Calculated properties

1. zirconium carbide (ZrC) [P6<sub>3</sub>mc]: MACE-MPA-0 (machine-learned potential) cell volume per atom 16.0 Å³ per atom; vs observed: ZrC (Fm-3m): volume = 12.98 Å³/atom (298 K, diffraction)
2. TiSn<sub>3</sub>S<sub>4</sub>Se<sub>4</sub> [P3m1], +1% uniaxial strain along [0001]: PBE+D3(BJ) cell volume per atom 23.3 Å³ per atom